Calculated properties

GGA-PBE gives the (11-20) facet of WC-type NbN (film 7.4 angstroms in thickness) a density of states N(E) averaged over approximately E_F ± 0.2 eV of 0.566 states/eV per atom.

LDA predicts that Re incorporated on the W sublattice (site 3 of 4) in ordered WS1.5Se0.5 [Pmm2] (substituted fraction x = 1/8) (remark: doubtful: it includes the strain energy of another functional's geometry) has a substitutional energy of 1.84 eV.

SCAN gives a sheet of ordered Sn0.5Ge0.5Bi2Te4 [P-1] (layer count 2) an electron affinity of 4.44 eV.

r²SCAN predicts that YMnSi [P4/nmm] has a density of states N(E) averaged over approximately E_F ± 0.2 eV of 0.484 states/eV per atom, a spin polarization around the Fermi energy of -59.97 % and a highest spin moment of any atom of 2.331 Bohr magnetons.

LDA predicts that a sheet of SiH [P-3m1] (layer count 2) has an E_vac − E_VBM of 5.25 eV.

r2SCAN+D4 predicts that the (001) facet of α-cristobalite SiO2 (film 12.4 angstroms in thickness) has a computed lowest direct bandgap of 4.274 eV. Experimentally, bulk SiO2 (P42/mnm) has an optical gap of 8.75 eV (single crystal, 290 K, optical absorption threshold).

HSE06@PBE gives the (0001) surface of alpha-quartz GeO2 [P3121] (9.5 Å film) an electron affinity of 4.20 eV.

revPBE predicts that a neutral Ge antisite on the Si site (site 2 of 4) in HfGeSi2O8 [Pmm2] (24-site supercell) has a computed largest energy gap near the Fermi level of 2.656 eV and a computed HOMO-LUMO energy gap ΔE_HL of 2.656 eV.

r²SCAN gives ScAlSi2O7 [C2] a cell volume per atom of 10.4 Å³/atom.

PET-MAD-S 1.6 (machine-learned potential) predicts that the (11-20) facet of Au2Ag [P-3m1] (film 4.3 angstroms in thickness) has a γ_surf of 1.13 J/m².

GGA-PBEsol predicts that ordered Hf0.5Zr0.5Ge0.5Si0.5O4 [I-4] has a Voigt–Reuss–Hill shear modulus of 100.4 GPa, a Young's modulus E in the Hill approximation of 264.3 GPa, an elastic stiffness constant C11 of 429.1 GPa, an elastic stiffness constant C12 of 192.1 GPa, an elastic stiffness constant C13 of 148.3 GPa and an elastic stiffness constant C33 of 344.6 GPa.

GGA-PBEsol gives the (100) surface of GaPO4 [I-4] (4.9 Å film) an E_vac − E_VBM of 8.23 eV.

rev-vdW-DF2 gives a sheet of Fe2PBr [P4mm] (1 layer) a total magnetic moment per atom of 1.23 μB per atom.

GGA-PBE gives the (100) facet of GaAl2PAs2 [I-4m2] (film 6.0 angstroms in thickness) an electron affinity of 4.97 eV.

r²SCAN predicts that Ge incorporated on the Ga sublattice in ordered Ga0.25Al0.75N [P3m1] (substituted fraction x = 1/4) has a unit cell dimension a of 3.129 Å, a lattice constant c of 10.16 Å, a ⟨d_NN⟩ (dopant site, 4-fold coordination) of 1.988 Å and a relative variation of the volume per atom of 1.125 %.

GGA-PBEsol predicts that KCl [Immm] (-1% biaxial strain in the (110) plane) has a unit cell dimension a of 4.371 Å, a b-axis length of 4.450 Å and a lattice constant c of 6.181 Å.

MACE-MPA-0 (machine-learned potential) gives O incorporated on the As sublattice (site 4 of 4) in Al3BAs4 [P3m1] (substituted fraction x = 1/16) a substitutional energy of -2.51 eV.

GGA-PBEsol predicts that CoFe [Pm-3m] has a highest spin moment of any atom of 2.701 Bohr magnetons. As measured, CoFe (Pm-3m) has an ordered moment of 3 μB (CuZn type, for Fe, ordered state).

HSE03 gives the (101) facet of TlSe [I4/mcm] (film 7.8 angstroms in thickness) (remark: doubtful: the cells may differ in a second way, such as a distortion that only some of them made, so their differences needn't come from the stated change) an E_vac − E_VBM of 5.01 eV.

GGA-PBE predicts that the (10-10) facet of Ca2PbF6 [P-3m1] (film 10.4 angstroms in thickness) has an electron affinity of 2.13 eV.

GGA-PBE predicts that the (11-20) facet of L11 CoPt (film 4.1 angstroms in thickness) has a total magnetic moment per atom of 1.26 μB per atom.

GGA-PBEsol gives the neutral N vacancy (next to 2 Ge and 2 Si) in ordered Ge1.5Si1.5N4 [R-3m] (28-atom host supercell, chemical potentials taken from the elemental phases) an E_f of 3.29 eV.

GGA-PBEsol gives the neutral Se vacancy in ordered CuGa0.5Al0.5Se2 [I-4] (32-site supercell) an average outward relaxation of the first-neighbor shell around the defect of 0.077 Å and a max. displacement of host atoms of 0.697 Å.

optB88-vdW gives a sheet of ordered W0.5Mo0.5Te2 [Pmn21] (1L) (remark: doubtful: it includes the strain energy of another functional's geometry) a ΔH_f of -0.06 eV/atom.

SevenNet-0 (machine-learned potential) gives the (010) facet of ordered Zr0.5Ti0.5O2 [Pc] (film 4.9 angstroms in thickness) a γ_surf of 0.63 J/m².

PW91 gives the (100) facet of Hg2MgS2Se [I-4m2] (film 8.4 angstroms in thickness) an E_vac − E_VBM of 5.67 eV.

HSE06 predicts that Sc2GaN3 [P-3m1] has a computed lowest direct bandgap of 3.217 eV.

PBE+D3(BJ) gives neutral interstitial H in Cs3SbAsI9 [P3m1] (28-site supercell) (remark: doubtful) a net μ_spin per cell of 0.333 Bohr magnetons and a highest spin moment of any atom of 0.114 Bohr magnetons.

GGA-PBEsol predicts that Zr incorporated on the La sublattice in LaAgPb5 [P4/mmm] (substituted fraction x = 1/4) has a substitutional energy of 2.38 eV.

GGA-PBE predicts that a (100) film of ordered Mg0.75Zn0.25O (about 8 Å thick, with tin in place of the outermost magnesium) has a mean nearest-neighbor separation of 2.080 Å, an out-of-plane distance between the outermost atoms of 8.559 Å and a shortest interatomic distance between a substituted site and the remainder of the film of 2.196 Å.

r²SCAN gives ordered Sc0.875In0.125N [C2/m] a computed largest energy gap near the Fermi level of 0.857 eV and a computed HOMO-LUMO energy gap ΔE_HL of 0.857 eV.

WC gives tetragonal WSi2 [I4/mmm] (remark: doubtful: it includes the strain energy of another functional's geometry) a ΔH_f of -0.40 eV/atom. In experiments on WSi2 (I4/mmm), the formation enthalpy is -91.8 kJ/mol.